Calculated properties

C10H12N4O5S in P1
functional: rVV10
cell volume per atom: 9.3 Å³/atom
observed: volume 9.57 Å³/atom (293 K, diffraction)